WC-type tantalum mononitride, Al replacing Ta (AlTa), 1 in 18
functional: SG4
D(E) averaged from about 0.4 eV below to about 0.4 eV above EF: 0.265 states/eV per atom

Li2PbO3, (010) film, about 14 Å thick
functional: DFT-HSE06
ionization energy: 6.34 eV

CsHgInCl6 (P312, No. 149)
functional: PET-OMat-S (machine-learned potential)
bulk modulus B: 13 GPa

MgRuNiGa(110) slab (F-43m, No. 216), 8.4 Å film
functional: DFT-r2SCAN
electron work function: 4.21 eV

α-cristobalite GeO2 (P41212), Se substituting for Ge, 1 in 8
functional: DFT-HSE06
theoretical largest gap near EF: 4.263 eV
theoretical HOMO-LUMO gap: 4.263 eV
observed: undoped GeO2 (rutile, P42/mnm): band gap 4.6 eV (single crystal, spectroscopic ellipsometry)

FeCo3Ni2 (P3m1, No. 156)
functional: EAM (force field)
remark: without LO-TO splitting
highest optical phonon frequency at Γ: 312 cm-1

Mg2PtPd3 (Cmmm, No. 65), neutral Pd monovacancy (VPd) (next to 4 Mg, 4 Pd and 4 Pt), 36-atom cell, from the pure elements
functional: MACE-MPA-0 (machine-learned potential)
defect formation energy: 1.39 eV

Sc2PdAg(110) slab (P4/mmm, No. 123), 7.0 Å film
functional: DFT-PBEsol
surface energy: 1.29 J/m^2

SrGa5(10-10) slab (P6/mmm, No. 191), 11.8 Å film
functional: DFT-HSE06
electron work function: 4.05 eV

In6AlP5Sb2 (R3m, No. 160), neutral Sb monovacancy (VSb) (next to 1 Al and 3 In), 42-atom cell
functional: TM
remark: doubtful: the moment doesn't fit the electron count, so bands are partly filled on this k-mesh
net magnetic moment of the simulation cell (spin only): 0.645 Bohr magnetons
maximum atom-resolved spin moment: 0.087 Bohr magnetons

tetragonal Heusler Rh2CoSb(100) slab, 7.9 Å film
functional: rVV10
remark: doubtful: it includes the strain energy of another functional's geometry
surface energy: 1.77 J/m^2

FrPbF3 (R3c, No. 161), Ga replacing Pb (GaPb), 1 in 6
functional: DFT-r2SCAN
net magnetic moment of the simulation cell (spin only): 1 Bohr magnetons
maximum atom-resolved spin moment: 0.392 Bohr magnetons

WVO4 (Pbcn)
functional: DFT-r2SCAN
remark: not the ground state
D(E) averaged from about 0.4 eV below to about 0.4 eV above EF: 0.376 states/eV per atom
spin polarization near EF: 59.96 %
maximum atom-resolved spin moment: 1.817 Bohr magnetons

RhCo(110) slab (I41/amd, No. 141), 5.1 Å film
functional: DFT-PBEsol
surface energy: 2.74 J/m^2

CoNi5(110) slab (P4/mmm, No. 123), 5.2 Å film
functional: DFT-PBEsol
average nearest-neighbor distance ⟨dNN⟩: 2.411 Å
slab thickness between the outermost nuclei: 3.392 Å
minimum nearest-neighbour distance: 2.408 Å

Ti4AuZnC2 (P-6m2)
functional: DFT-HSE06
D(E) averaged from about 0.4 eV below to about 0.4 eV above EF: 0.469 states/eV per atom